DFT results

1. BTiN2Cl (space group I-4m2), on the lattice of BZrN2Cl: PBEsol (remark: without LO-TO splitting) ω_max(Γ) 1465 cm⁻¹
2. PtZrSe₄ (space group P2/c), biaxially strained by -1% in the (100) plane: PET-MAD-S 1.6+D3(BJ) (machine-learned potential) cell volume per atom 23.3 A^3/atom
3. TiZrBa₂O₆ (space group P4mm), +2% axial strain along [100] at fixed cross-section: PET-MAD-S 1.6 (machine-learned potential) lowest ω_opt(Γ) (< 0 if imaginary) 87.28 cm⁻¹
4. 15R-zinc sulfide (space group R3m): PBEsol energy relative to the P63mc phase 0.31 meV/atom
5. AlPdLi₂ (space group F4̄3m): PBEsol cell volume per atom 13.7 A^3/atom [observed: volume 13.72 Å³/atom (diffraction)]
6. Ti₃C₂Al (space group P6₃/mmc): r2SCAN cell volume per atom 12.7 A^3/atom
7. Cd₂Mg₂SeTe₃ (space group Pmmm): PBEsol cell volume per atom 25.3 A^3/atom
8. rock-salt LiCl (space group Fm-3m), +2% biaxial strain in the (110) plane, other dimensions held: GW (G0W0@PBE) calculated min. direct gap 8.957 eV [observed: unstrained LiCl (Fm-3m): band gap 9.4 eV]
9. Cs2Au2Br3Cl3 (space group Fmm2), -2.4% biaxial strain in the (100) plane: PET-OMAD-S (machine-learned potential) (remark: doubtful: this method may have relaxed the cell to another structure than the given one) E(ε) − E(0) -5.697 meV/atom, avg. in-plane stress (+ = tension) -0.450 GPa
10. Ge₂BiGaTe₅ (space group P3m1): LDA (remark: doubtful: it includes the strain energy of another functional's geometry) formation energy per atom -0.11 eV atom⁻¹
11. rhombohedral AlBiO₃ (space group R3c): r2SCAN (remark: doubtful: it includes the strain energy of another functional's geometry) formation energy per atom -2.26 eV atom⁻¹
12. Sr2BiNbO6 (space group I4/m): HSE06 calculated min. direct gap 3.102 eV
13. Nb₂LiNaO₆ (space group R3), at 4 gigapascals: PET-OMAD-S (machine-learned potential) cell volume per atom 11.0 A^3/atom
14. trigonal Se (space group P3221): vdW-DF-cx calculated min. direct gap 0.385 eV [observed: smallest direct gap 1.95 eV (at an unstated temperature)]
15. AlYN₂ (space group P3m1): SevenNet-l3i5+D3(BJ) (machine-learned potential) formation energy per atom -1.32 eV atom⁻¹
16. Sc4GaN5 (space group R-3m): LDA calculated band gap 0.22 eV